DFT (r2SCAN) gives rhombohedral barium bismuthate (+1.6% strain applied along the [0001] axis) a volume of 16.7 Å³/atom. Measurements on unstrained BaBiO3 (R-3) find a volume of 16.52 Å³/atom (diffraction).